| crystal | space group | system | lab value | functional | volume [Å³ per atom] |
|---|---|---|---|---|---|
| KHF$_{2}$ | I4/mcm | +2.4% (110) biaxial strain | unstrained KHF2 (I4/mcm): volume = 13.68 Å³/atom (diffraction) | LDA | 12.5 |